{"compound": "Au4In3Sn", "space_group": "#25", "method": "PBE", "volume [Å³ per atom]": 22}
{"compound": "MgSiN2", "space_group": "P-6m2", "measured": "MgSiN2 (Pna21): density = 3140 kg/m³ (ceramic, 300 K)", "method": "PBE+D3(BJ)", "ρ [g/cc]": 2.589, "mean nearest-neighbour distance [Å]": 1.859, "a-axis lattice constant [Å]": 3.219, "c-axis lattice parameter [Å]": 5.747, "⟨dNN⟩ (Mg site, 3-fold coordination) [Å]": 1.859}
{"compound": "Ag2Se (silver selenide)", "space_group": "#224", "system": "pressure: 0.5 GPa", "measured": "Ag2Se (P212121) at ambient pressure: volume = 19.86 Å³/atom (290 K, diffraction)", "method": "PBEsol+D3(BJ)", "volume [Å³ per atom]": 28}
{"compound": "La5YO9", "space_group": "R3", "method": "PBEsol", "effective mass of electrons [mₑ]": 1.25}
{"compound": "Cd2HgS2Se", "space_group": "#156", "system": "(0001) biaxial strain, ε = -0.8%", "method": "r²SCAN", "min. optical phonon freq. at Γ (imag. as negative) [cm-1]": 22.34}
{"compound": "FeS (iron(II) sulfide)", "space_group": "#129", "measured": "volume = 17.03 Å³/atom (298 K, diffraction)", "method": "rev-vdW-DF2", "volume [Å³ per atom]": 16}
{"compound": "K5CuSe3", "space_group": "#189", "system": "in the K5NaSe3 lattice", "method": "PBEsol", "theoretical direct band gap [eV]": 0.640}
{"compound": "TaFe2", "space_group": "Fd-3m", "system": "on the lattice of ZrFe2", "method": "PBEsol", "mean nearest-neighbour distance [Å]": 2.587, "⟨dNN⟩ (Ta site, 16-fold coordination) [Å]": 2.900}